Computed values

Bi1 Cu2 F4 S2 Sb1 in Amm2 was studied in DFT (r2SCAN), where its cell volume per atom equals 17.2 Å³/atom. Bi2 Fe1 Pd1 Ti2 in I-42d (at 2.5 GPa) was studied in hybrid DFT (HSE06), where its cell volume per atom equals 18.7 Å³/atom. Within rigid-ion Morse (force field), Ca2ZrO4 in I4/mmm is found to have a cell volume per atom of 14.6 Å³/atom. Ca4 Ni1 O6 in R-3c was studied in DFT-PBEsol, where its cell volume per atom equals 11.9 Å³/atom. Within DFT-PBEsol, Rh3 Y2 Zr2 in R-3m ((0001)-plane biaxial strain: +1%) is found to have a cell volume per atom of 20.7 Å³/atom. Br1 N1 Sn1 in R-3m was studied in MACE-MPA-0+D3(BJ) (machine-learned potential), where its cell volume per atom equals 19.5 Å³/atom. Within PET-OMat-S+D3(BJ) (machine-learned potential), CSe in Pnma (remark: doubtful: it relaxed to a cell whose proportions differ from the given one's by over 8%) is found to have a cell volume per atom of 25.0 Å³/atom. Within Tersoff (force field), BC8 Ge is found to have a cell volume per atom of 21.0 Å³/atom. Experiment gives Ge (Fd-3m) a volume of 22.64 Å³/atom (298 K, diffraction). Within hybrid DFT (HSE06), GdBi2O4Cl in P4/mmm (-1% biaxial strain in the (001) plane) is found to have a cell volume per atom of 16.8 Å³/atom. In the lab, unstrained GdBi2O4Cl (P4/mmm) shows a volume of 16.75 Å³/atom (diffraction). Within MACE-MPA-0 (machine-learned potential), Mo1 Rh4 Ti5 in P4/mmm is found to have a cell volume per atom of 15.2 Å³/atom. Within DFT-PBEsol, CaAuCd3 in I4mm is found to have a cell volume per atom of 23.2 Å³/atom. Within DFT-PBEsol, Cl1 Cs1 F2 in R-3m is found to have a cell volume per atom of 29.4 Å³/atom. Al6 Co5 Pt1 in Cmmm (at 4 GPa) was studied in SOGGA, where its cell volume per atom equals 11.5 Å³/atom. Mg1 O4 Sr3 in Pm-3m was studied in PBEsol+U, where its cell volume per atom equals 15.4 Å³/atom. Cs1 I1 O6 Pt1 in P312 was studied in MACE-MPA-0 (machine-learned potential), where its cell volume per atom equals 19.0 Å³/atom. Cd2 Li1 Sc1 Te4 in I-42m was studied in DFT-PBEsol, where its cell volume per atom equals 33.3 Å³/atom. ordered Mg$_{0.125}$Cd$_{0.5}$Zn$_{0.375}$S in P3m1 was studied in DFT-PBEsol, where its cell volume per atom equals 22.4 Å³/atom. Within GFN1-xTB (tight binding), TiVN2 in C2/m (+0.75% uniaxial strain along [001]) is found to have a cell volume per atom of 8.3 Å³/atom. Ag7 In1 in Fm-3m was studied in DFT-PBEsol, where its cell volume per atom equals 17.2 Å³/atom. Within DFT (r2SCAN), Al6 Cu1 Ir3 in P3m1 is found to have a cell volume per atom of 15.4 Å³/atom. Within DFT (r2SCAN), Re4 Ta1 W2 in I4mm is found to have a cell volume per atom of 15.6 Å³/atom. As1 Rb1 Zn1 in P6$_{3}$/mmc was studied in hybrid DFT (HSE06), where its cell volume per atom equals 29.0 Å³/atom. H4MnAs3NS6 in R3 (+0.75% biaxial strain in the (0001) plane) was studied in DFT (r2SCAN), where its cell volume per atom equals 18.5 Å³/atom. As measured, unstrained H4MnAs3NS6 (R3) has a volume of 17.63 Å³/atom (93 K, diffraction). Within MACE-MPA-0 (machine-learned potential), In1 Pt2 in P6$_{3}$/mmc is found to have a cell volume per atom of 17.2 Å³/atom.